Computed values

When CaF2-type platinum dialuminide is calculated with PET-OMat-S (machine-learned potential), the V/N is 17.6 A^3/atom. As measured, it has a volume of 17.20 Å³/atom (diffraction).

We ran MACE-MPA-0+D3(BJ) (machine-learned potential) on Hg4ZnTe5 (Imm2) and found that its V/N is 33.9 A^3/atom.